DFT results

formula; symmetry; case; functional; result; measured
O4Sc2Zn; Fd-3m; substitutional indium on the zinc site (In_Zn), 1/4 substitution; HSE06; "calculated largest spacing between adjacent energy levels near the Fermi level 3.648 eV; calculated ε(lowest unoccupied) − ε(highest occupied) 0.000 eV"; -
RbAuCl4; C2/c; neutral Cl vacancy (2-fold site), 36-atom cell; DD-RSH-CAM; "calculated largest spacing between adjacent energy levels near the Fermi level 3.805 eV; calculated ε(lowest unoccupied) − ε(highest occupied) 3.805 eV; total magnetic moment per cell 1 μ_B; largest local magnetic moment (spin contribution) 0.420 μ_B"; undoped RbAuCl4 (layered ABX4 type, monoclinic, C2/c): optical gap 2.37 eV (powder absorption spectroscopy)
Al2N8Zn3Zr3; Cm; -; MN12-SX; "calculated largest spacing between adjacent energy levels near the Fermi level 2.881 eV; calculated ε(lowest unoccupied) − ε(highest occupied) 2.881 eV"; -
alpha-PbO2-type GeO2; Pbcn; substitutional gold on the germanium site (Au_Ge), 1/16 substitution; DD-RSH-CAM; "calculated largest spacing between adjacent energy levels near the Fermi level 3.786 eV; calculated ε(lowest unoccupied) − ε(highest occupied) 3.786 eV; total magnetic moment per cell 1 μ_B; largest local magnetic moment (spin contribution) 0.447 μ_B"; undoped GeO2 (rutile, P42/mnm): band gap 4.68 eV (10 K, optical absorption)